SrSnO2S (P4/mmm) | DFT (PBE) (remark: doubtful) | D(E) averaged from about 0.2 eV below to about 0.2 eV above E$_F$ 0.071 states/eV per atom
C$_5$Hf$_2$Ta$_3$ (#166) | DFT (PBEsol) | D(E) averaged from about 0.2 eV below to about 0.2 eV above E$_F$ 0.271 states/eV per atom | shear modulus (VRH average) 221.4 GPa | VRH-averaged elastic modulus E 535.1 GPa | c$_{11}$ 588.4 GPa | c$_{12}$ 149.4 GPa | c$_{13}$ 179.8 GPa
CsCl-type HgLa (#221), +1.5% biaxial strain in the (001) plane | r²SCAN+D4 | D(E) averaged from about 0.2 eV below to about 0.2 eV above E$_F$ 1.390 states/eV per atom | Fermi-surface average of v$_F$ 3.162 10⁵ m/s | strain energy per atom 1.688 meV atom⁻¹ | half-trace of the in-plane stress tensor (compression negative) 0.670 GPa
Cu$_3$PSb (#187) | rev-vdW-DF2 | D(E) averaged from about 0.2 eV below to about 0.2 eV above E$_F$ 0.602 states/eV per atom
TaPtSi (F-43m), at 16 GPa | DFT (r2SCAN) | D(E) averaged from about 0.2 eV below to about 0.2 eV above E$_F$ 1.089 states/eV per atom | Fermi-surface average of v$_F$ 2.857 10⁵ m/s
MoN$_2$Zr (#194) | DFT (r2SCAN) | D(E) averaged from about 0.2 eV below to about 0.2 eV above E$_F$ 0.236 states/eV per atom
CdTiO2S (P4/mmm) | DFT (PBEsol) | D(E) averaged from about 0.2 eV below to about 0.2 eV above E$_F$ 0.134 states/eV per atom
HfN (hafnium(III) nitride) (#194) | DFT (r2SCAN) | D(E) averaged from about 0.2 eV below to about 0.2 eV above E$_F$ 0.250 states/eV per atom
Rh (metallic rhodium) (#225) | DFT (PBEsol) | D(E) averaged from about 0.2 eV below to about 0.2 eV above E$_F$ 1.267 states/eV per atom | Fermi-surface average of v$_F$ 6.208 10⁵ m/s | shear modulus (VRH average) 176.1 GPa | VRH-averaged elastic modulus E 441.3 GPa | c$_{44}$ 213.9 GPa | transverse wave speed c$_T$ in a polycrystalline solid 3.735 km/s; vs measured: shear modulus 147 GPa (fcc, 298 K, annealed), Young's modulus 378.54 GPa, C44 184.1 GPa (single crystal, 300 K), transverse speed of sound 3.64 km/s
Na4CaCS (P-6m2) | DFT (PBEsol) (remark: doubtful) | D(E) averaged from about 0.2 eV below to about 0.2 eV above E$_F$ 0.127 states/eV per atom
WRu (P-6m2) | vdW-DF-C09 | D(E) averaged from about 0.2 eV below to about 0.2 eV above E$_F$ 0.797 states/eV per atom | Fermi-surface average of v$_F$ 5.167 10⁵ m/s | shear modulus (VRH average) 130.9 GPa | VRH-averaged elastic modulus E 347.1 GPa | c$_{11}$ 508.1 GPa | c$_{12}$ 284.9 GPa
bct indium metal, +3.6% biaxial strain in the (001) plane, other dimensions held | PBE+D3(BJ) | D(E) averaged from about 0.2 eV below to about 0.2 eV above E$_F$ 0.477 states/eV per atom | Fermi-surface average of v$_F$ 14.00 10⁵ m/s | half-trace of the in-plane stress tensor (compression negative) 2.611 GPa
BiS$_4$V (#187), +1.2% uniaxial strain along [1-100] | DFT (LDA) | D(E) averaged from about 0.2 eV below to about 0.2 eV above E$_F$ 0.784 states/eV per atom | spin polarization near the Fermi level -26.90 % | largest single-site spin moment (m$_{max}$) 0.694 μ_B
AlAs$_2$GaIn$_2$N$_2$ (#3), +1.6% uniaxial strain along [010] | DFT (PBE) | D(E) averaged from about 0.2 eV below to about 0.2 eV above E$_F$ 0.175 states/eV per atom | strain energy per atom 0.829 meV atom⁻¹ | uniaxial stress σ (positive in tension) 0.881 GPa
Mg$_2$PdZn (#123), +0.5% uniaxial strain along [001] | revPBE | D(E) averaged from about 0.2 eV below to about 0.2 eV above E$_F$ 0.312 states/eV per atom | strain energy per atom 0.092 meV atom⁻¹ | uniaxial stress σ (positive in tension) 0.344 GPa
CoNiSi$_6$Ti (#156), +1% uniaxial strain along [11-20] | DFT (PBE) | D(E) averaged from about 0.2 eV below to about 0.2 eV above E$_F$ 0.267 states/eV per atom | strain energy per atom 0.536 meV atom⁻¹ | uniaxial stress σ (positive in tension) 1.408 GPa
NiPdSi$_2$ (#11), +0.75% biaxial strain in the (001) plane | PW91 | D(E) averaged from about 0.2 eV below to about 0.2 eV above E$_F$ 0.322 states/eV per atom | strain energy per atom 1.058 meV atom⁻¹ | half-trace of the in-plane stress tensor (compression negative) 1.704 GPa
zinc-blende chromium monoselenide | DFT (PBE) | D(E) averaged from about 0.2 eV below to about 0.2 eV above E$_F$ 0.694 states/eV per atom | Fermi-surface average of v$_F$ 4.198 10⁵ m/s | spin polarization near the Fermi level 100 % | largest single-site spin moment (m$_{max}$) 3.476 μ_B | total energy with respect to the NiAs structure type 126.1 meV atom⁻¹; vs measured: CrSe (P63/mmc): ordered moment 2.9 μB (powder, for Cr, in the basal plane, neutron diffraction)
Zr2CN (C2/m), +3.6% biaxial strain in the (001) plane | DFT (PBE) | D(E) averaged from about 0.2 eV below to about 0.2 eV above E$_F$ 0.280 states/eV per atom | strain energy per atom 47.88 meV atom⁻¹ | half-trace of the in-plane stress tensor (compression negative) 15.86 GPa
NiPd (Pm-3m) | DFT (LDA) | D(E) averaged from about 0.2 eV below to about 0.2 eV above E$_F$ 1.629 states/eV per atom | Fermi-surface average of v$_F$ 3.101 10⁵ m/s | largest single-site spin moment (m$_{max}$) 0.000 μ_B
Ge$_2$Si$_2$TaTi (#5) | DFT (r2SCAN) | D(E) averaged from about 0.2 eV below to about 0.2 eV above E$_F$ 0.280 states/eV per atom
Hf$_2$NS (#25) | vdW-DF2 | D(E) averaged from about 0.2 eV below to about 0.2 eV above E$_F$ 0.509 states/eV per atom | Fermi-surface average of v$_F$ 3.288 10⁵ m/s
MoReS$_4$, isolated sheet, -1.2% biaxial strain in its plane | DFT (PBE) | D(E) averaged from about 0.2 eV below to about 0.2 eV above E$_F$ 0.502 states/eV per atom | strain energy per atom 3.078 meV atom⁻¹ | mean normal membrane stress (tension positive) -1.364 N/m
Au2Al (P63/mmc) | DFT (LDA) | D(E) averaged from about 0.2 eV below to about 0.2 eV above E$_F$ 0.229 states/eV per atom